Calculated properties

vdW-DF-cx gives orthorhombic ZrNiSi (space group Pnma, orthorhombic) (remark: doubtful: it includes the strain energy of another functional's geometry) a heat of formation of -0.96 eV per atom.
GGA-PBEsol gives B2 RhGa (space group Pm-3m) a heat of formation of -0.71 eV per atom. In experiments on it, the formation enthalpy is -0.7587 eV/atom (powder, high-temperature direct synthesis calorimetry).
MACE-MPA-0 (machine-learned potential) predicts that monoclinic Co₂PtCu₈ (space group C2/m, monoclinic) has a heat of formation of 0.03 eV per atom.
r²SCAN predicts that rhombohedral InGa₆As₇ (space group R3m, rhombohedral) has a heat of formation of -0.43 eV per atom.